DFT results

With PET-OMat-S (machine-learned potential), we obtain for Zn5Se2Te3 (#160) a volume of 27.2 Å³/atom.

With Tersoff (force field), we obtain for GaAs a volume of 22.6 Å³/atom. In experiments on it, the volume is 22.59 Å³/atom (diffraction).

With PBE+D3(BJ), we obtain for Mo4S4SeTe3 (#8) (-0.8% biaxial strain parallel to (100)) a volume of 19.9 Å³/atom.

Calculations on PtNi7 (#225) with MACE-MPA-0 (machine-learned potential) yield a volume of 11.6 Å³/atom.

With MACE-MPA-0 (machine-learned potential), we obtain for ZrFeH2 (Cmcm) a volume of 9.0 Å³/atom.

Calculations on LaTiNO2 (Imma) with CHGNet 0.3.0 (machine-learned potential) yield a volume of 12.4 Å³/atom.

Calculations on TaNb3P4 (C2) with r2SCAN+rVV10 yield a volume of 15.9 Å³/atom.

Calculations on cubic Ti2C (-3% biaxial strain parallel to (001)) with DFT (PBE) yield a volume of 13.0 Å³/atom.

With DFT (PBE), we obtain for SnYGe (#63) a volume of 23.9 Å³/atom.

Calculations on FeGe2 (Fmmm) with PET-OMat-S (machine-learned potential) yield a volume of 14.6 Å³/atom.

With DFT (PBEsol), we obtain for Ru7Rh2Pt5 (P3m1) (+2.4% biaxial strain in the (10-10) plane) a volume of 14.4 Å³/atom.

With DFT (PBEsol), we obtain for CoP4 (#71) (P = 3 GPa) a volume of 13.7 Å³/atom.

With PET-OMat-S (machine-learned potential), we obtain for Cr5Te8 (#164) (-2% biaxial strain parallel to (0001)) a volume of 24.9 Å³/atom.

Calculations on Zn3SeTe2 (#119) with DFT (PBE) yield a volume of 28.1 Å³/atom.

With DFT (PBEsol), we obtain for GaYCu2S4 (#82) a volume of 20.5 Å³/atom.

Calculations on Ga2PSb (#160) with PET-MAD-S 1.6 (machine-learned potential) yield a volume of 24.4 Å³/atom.